Crystal & Space group & Functional & Remark & Result & expt. \\
\hline
titanium vanadium gallium nitride (TiVGaN) & P6_3mc, No. 186 & r2SCAN meta-GGA & - & cell volume per atom 12 Å3/atom & - \\
yttrium nickel germanide (Y3Ni6Ge2) & Im-3m, No. 229 & PBEsol+DMFT at 600 K with a fixed double counting, paramagnetic & - & theoretical paramagnetic-phase band gap from dynamical mean-field theory 0.0 eV; m*/m_band (DMFT) 1.28; DMFT Sommerfeld coefficient per mole of formula units 14.0 mJ/(mol K²); largest single-axis instantaneous local moment from dynamical mean-field theory 1.01 μB; largest persistent on-site moment along one axis in the paramagnetic DMFT solution 0.08 μB & - \\
ScBr2Cl & C2/m, No. 12 & diffusion Monte Carlo on cohesion (with LDA's fixed nodes) & - & DMC cohesive energy 4.20 eV atom⁻¹ & - \\
AgPbF6 & P-1 & r2SCANh & - & cell volume per atom 15 Å3/atom & - \\
intermetallic YCoNi & Imma, No. 74 & PBEsol+DMFT at 600 K with a fixed double counting & - & proportion of states on the magnetic ions at the poorer edge of the DMFT band gap, defined as 0 if the gap is absent or set by a broad band 0.00 %; average long-lived magnetic moment of the Co atoms from DMFT 0.48 μB & - \\
calcium tin sulfide (Ca2SnS4) & Pnma, No. 62 & r2SCAN+rVV10 & - & crystallographic density D_x 2.94 g/cm³; energy relative to the most stable decomposition products 22 meV/atom; E_coh per atom 4.49 eV atom⁻¹ & density 2.9256 g/cm³ (orthorhombic, calculated from X-ray cell) \\
Ni4(PO4)3 & I-42d, No. 122 & r2SCAN+U+rVV10 & the magnetic order is undecided & magnetic moment 0.4 Bohr magnetons per atom & - \\
copper cadmium phosphide (Cu2Cd3P10) & R3m, No. 160 & HSE06 hybrid DFT & - & theoretical minimum direct energy gap 1.66 eV & - \\
aluminum selenide (Al2Se3) & Cc, No. 9 & r2SCAN meta-GGA & - & theoretical E_g 2.5 eV & band gap 3.1 eV \\
thallium bismuth telluride (TlBiTe2) & R-3m, No. 166 & AFQMC on cohesion (against r2SCAN+rVV10) & - & AFQMC correction to the cohesive energy -0.04 eV atom⁻¹ & - \\
AgSbTe & C2/m, No. 12 & r2SCANh & - & magnetic moment 0.0 Bohr magnetons per atom & - \\
potassium copper hafnium sulfide (KCuHfS3) & Cmcm, No. 63 & r2SCAN meta-GGA & - & theoretical E_g 1.0 eV & optical gap 1.7 eV (roughly, at an unstated temperature, by diffuse reflectance, on a powder) \\
intermetallic PdHg4 & Im-3m, No. 229 & r2SCAN meta-GGA & - & crystallographic density D_x 12.17 g/cm³; energy relative to the most stable decomposition products -25 meV/atom; E_coh per atom 1.32 eV atom⁻¹; D(E_F) 0.23 per eV per atom & - \\
A15 Mo3Sn & - & OFR2 & - & crystallographic density D_x 10.34 g/cm³; D(E_F) 0.57 per eV per atom & - \\
Tl2Fe(SO4)2·6H2O & P21/c & r2SCAN+U & the magnetic order is undecided & magnetic moment 0.1 Bohr magnetons per atom & - \\
CsLi2Sb & Pmmn & r2SCAN+rVV10 & - & crystallographic density D_x 3.56 g/cm³; energy relative to the most stable decomposition products -22 meV/atom; E_coh per atom 2.41 eV atom⁻¹ & - \\